[HSE06] AgBa2F2LiTe2 (P-4m2, #115): atomic volume = 25 Å³ per atom
[r²SCAN] MnO6SSr (P312, #149): atomic volume = 12 Å³ per atom
[GGA-PBEsol] Al5GaInSb7 (R3m, #160): bulk modulus B0 = 52 GPa
[GGA-PBEsol] Co9ZnGa2 (P4/mmm), -1.5% biaxial strain in the (001) plane: average DOS within approximately ±0.4 eV of the Fermi level = 1.438 states/eV per atom, spin polarization near the Fermi level = -72.85 %, highest spin magnetic moment among all atomic sites = 1.499 Bohr magnetons, strain-induced change in total energy = 2.165 meV atom⁻¹, avg. in-plane stress (+ = tension) = -2.260 GPa
[HSE06] foordite (Nb2O6Sn), (001) plane strained biaxially by +3%: calculated lowest direct bandgap = 2.793 eV
[GGA-PBEsol] CoIr2Pd3 (R32, #155): ρ = 15.32 g cm⁻³, average nearest-neighbor distance = 2.675 Å, lattice parameter a = 4.639 Å, lattice constant c = 13.30 Å, average nearest-neighbor distance at the 12-coordinate Ir site = 2.692 Å
[GGA-PBEsol] Al2CaIn2SrTe8 (P422, #89): effective mass of electrons = 0.20 m0
[LDA] AgBr2CsI (I4/mmm, #139): R at 589 nm = 7.463 %, 589 nm refractive index = 0.928, k at 589 nm = 0.542, 193 nm refractive index = 2.216, k at 193 nm = 0.946
[LDA] Ge4Ir (P3_121, #152): average DOS within approximately ±0.4 eV of the Fermi level = 0.242 states/eV per atom
[HSE06] Cs2SCl2Br4 (I4/mmm), on the lattice of Cs2SeCl2Br4: calculated band-gap energy = 2.7 eV
[WC] In5GaTe8 (I-4) (remark: doubtful: it includes the strain energy of another functional's geometry): E_f = -0.2 eV atom⁻¹
[MACE-MPA-0 (machine-learned potential)] GeIr2Ni2Si (P4mm, #99): atomic volume = 13 Å³ per atom
[GGA-PBEsol] Co4MoNb (F-43m, #216): atomic volume = 12 Å³ per atom
[r²SCAN] BaPt4Sr3Te4 (C2/m, #12): minimum distance from Ba to its nearest neighbors = 3.495 Å, maximum first-shell Ba–neighbour separation r_max = 3.517 Å
[HSE06] BaPd2Cd (Pmmn): atomic volume = 26 Å³ per atom
[GGA-PBEsol] alpha-B, +0.8% [11-20] uniaxial strain (remark: doubtful: two programs disagree under PBEsol): effective mass of electrons = 2.07 m0 [measured: unstrained B (β-rhombohedral, R-3m): electron mass 4.5 m_e]
[rev-vdW-DF2] Ge2Cu3ZnO6 (P4mm) (remark: doubtful): net magnetic moment μ = 0.0 μB per atom
[HSE06+D3] C10H10O2S2 (C2/c, #15), (010) plane strained biaxially by +0.75%: calculated band-gap energy = 4.7 eV
[r²SCAN] IrMgSc2 (P4/mmm, #123), (110) plane strained biaxially by -0.5%: average DOS within approximately ±0.2 eV of the Fermi level = 0.537 states/eV per atom, average vF = 4.279 10⁵ m/s, strain-induced change in total energy = 0.368 meV atom⁻¹, avg. in-plane stress (+ = tension) = -0.486 GPa
[r²SCAN] OZr3 (P6_322, #182), (0001) plane strained biaxially by +0.5%: lattice parameter a = 5.680 Å, lattice constant c = 5.179 Å, ρ = 6.649 g cm⁻³, average nearest-neighbor distance = 2.278 Å, minimum distance from O to its nearest neighbors = 2.278 Å, maximum first-shell O–neighbour separation r_max = 2.278 Å [measured: OZr3 (P6322): a = 5.617, c = 5.185 Å (powder, doped, neutron diffraction)]
[MACE-MPA-0 (machine-learned potential)] GeNO2Sc (I2_12_12_1, #24): lowest Γ-point phonon frequency excluding acoustic modes (imaginary reported as negative) = -113.9 cm⁻¹
[HSEsol] C5H4N2O3S2 (P-1, #2), at p = 2 GPa: calculated lowest direct bandgap = 3.205 eV
[rigid-ion Morse (force field)] ZrGe3O8 (C2/m): atomic volume = 10 Å³ per atom
[HSE03] Fe8MnNi3 (Pmmm, #47), at p = 2.5 GPa: atomic volume = 12 Å³ per atom
[HSE06] Ag2BiIn5Ni2 (P3m1, #156): atomic volume = 21 Å³ per atom
[GGA-PBEsol] S3Sb2 (R-3c, #167), at p = 1.5 GPa (remark: doubtful: it relaxed to a cell whose proportions differ from the given one's by over 8%): calculated band-gap energy = 0.5 eV [measured: S3Sb2 (antimonite, Pnma) at ambient pressure: band gap 1.7 eV]
[r²SCAN] FeNi9Pd2 (P4/mmm, #123): net magnetic moment μ = 0.9 μB per atom
[mTASK] N3Y4 (R-3m, #166): average DOS within approximately ±0.2 eV of the Fermi level = 0.230 states/eV per atom
[SOGGA] NbCrN (P4/nmm), +1.6% biaxial strain in the (100) plane: average DOS within approximately ±0.2 eV of the Fermi level = 0.369 states/eV per atom, strain-induced change in total energy = 9.073 meV atom⁻¹, avg. in-plane stress (+ = tension) = 8.539 GPa
[SG4] Ca2Ni2O5 (P4/mmm, #123), (110) plane strained biaxially by +2.4%: average DOS within approximately ±0.2 eV of the Fermi level = 0.606 states/eV per atom, strain-induced change in total energy = 9.817 meV atom⁻¹, avg. in-plane stress (+ = tension) = 6.097 GPa
[LDA] GeNi6Pt (P-6m2, #187), ↑↓↑↓ spin stacking of (0001) planes: average DOS within approximately ±0.2 eV of the Fermi level = 1.627 states/eV per atom, spin polarization near the Fermi level = -25.52 %, highest spin magnetic moment among all atomic sites = 0.215 Bohr magnetons, total energy relative to the FM-initialised calculation = 0.00 meV per Ni atom
[HISS] Al2CoMnPd2Ti2 (P-4m2, #115) (remark: doubtful): highest spin magnetic moment among all atomic sites = 1.843 Bohr magnetons